## aluminum tantalum niobium oxide (Al₂TaNbO₈) in No. 3
PBEsol results
avg. NN distance at the Al site (6 neighbors): 1.917 angstrom

## M-yttrium tantalate in No. 15
LDA results
remark: doubtful: it includes the strain energy of another functional's geometry
ΔEf: -3.6 eV per atom
experiment: formation enthalpy -2067 kJ/mol (powder, 298 K, oxide melt solution calorimetry)

## rock-salt LiCl in Fm-3m, -2% biaxial strain in the (001) plane
CHGNet 0.3.0 (machine-learned potential) results
volume per atom: 17 Å^3/atom
experiment: unstrained LiCl (Fm-3m): volume 17.00 Å³/atom (diffraction)

## NbSiC2 in R3m, +6.75% shear strain between [1-100] and [11-20]
r2SCAN results
density of states N(E) averaged over approximately EF ± 0.2 eV: 0.446 states/eV per atom
Fermi-surface average of vF: 3.421 10⁵ m/s

## ZnGeN2 in R3m
PBE0 results
calculated electronic band gap: 1.2 eV
experiment: ZnGeN2 (Pna21): band gap 3.2 eV (powder, diffuse reflectance at room temperature)

## GeSc₂SeTe₃ in No. 44
AM05 results
remark: doubtful: the gap is so narrow that the bands may be inverted
conduction-band effective mass: 0.45 m_0

## AsI3 in R-3
LAK results
conduction-band effective mass: 0.68 m_0

## willemite-II silicon nitride in No. 220
PBEsol results
relative total energy (P31c phase taken as zero): 83.42 meV per atom

## AlGa5N6 in Cm
LDA results
conduction-band effective mass: 0.19 m_0

## wurtzite mercuric sulfide
PET-MAD-S 1.6 (machine-learned potential) results
remark: without LO-TO splitting
top zone-centre optical mode: 278 cm⁻¹
experiment: HgS (P3121): highest zone-centre phonon 342 cm⁻¹ (Raman and infrared spectroscopy)

## ScInN2 in P3m1
PBEsol results
remark: doubtful
directional harmonic mean hole mass ⟨1/mh*⟩⁻¹: 0.594 m_0

## Ru2CuNi in P2/m, at 5 GPa
PBEsol results
cell length a: 4.482 angstrom
lattice constant b: 2.582 angstrom
cell parameter along the c axis: 4.436 angstrom
crystal density: 11.15 g/cm^3
mean NN distance: 2.566 angstrom
avg. NN distance at the Cu site (12 neighbors): 2.576 angstrom

## B₂NP in No. 115
LDA results
lowest zone-center optical phonon frequency (negative if imaginary): 408.8 cm⁻¹

## manganese tetraboride (MnB₄) in No. 71, ferromagnetic
LDA results
density of states N(E) averaged over approximately EF ± 0.4 eV: 0.223 states/eV per atom
DOS spin polarization near EF: 1.57 %
maximum spin magnetic moment on a single atom: 0.470 μ_B

## lanthanum bismuth aluminum oxide (La₂BiAlO₆) in No. 123
PBEsol results
ΔEf: -2.4 eV per atom

## Cu2In2S3Se in C2
PET-OMAD-S+D3(BJ) (machine-learned potential) results
B0: 76 GPa

## Pb₄SSeTe₂ in No. 160, +1% isotropic strain within the (0001) plane
HSE06 results
remark: doubtful: the step to a band edge, which was taken from another method's bands, may not hold here
calculated electronic band gap: 0.8 eV

## wurtzite indium(III) arsenide, +3% isotropic strain within the (0001) plane
PET-OMAD-S (machine-learned potential) results
lowest zone-center optical phonon frequency (negative if imaginary): 42.29 cm⁻¹

## SrCo2P2 in I4/mmm, +0.8% uniaxial strain along [001]
PBEsol results
remark: doubtful
average strain perpendicular to the loading direction: -0.279 %

## Cd₂Si₂As₃I₃ in No. 8
rev-vdW-DF2 results
ΔEf: -0.2 eV per atom

## SnSi₅C₆ in No. 157
PBE results
directional harmonic mean hole mass ⟨1/mh*⟩⁻¹: 0.654 m_0

## antiperovskite ZnCNi₃
PBEsol results
density of states N(E) averaged over approximately EF ± 0.2 eV: 0.808 states/eV per atom

## HfSiC₂ in No. 186, (0001) in-plane biaxial strain of +1.6%, no out-of-plane cell relaxation
PBEsol results
remark: without LO-TO splitting
top zone-centre optical mode: 814 cm⁻¹

## titanium ruthenium oxide (TiRuO₄) in No. 14, pressurized to 5 GPa
PBEsol results
volume per atom: 9 Å^3/atom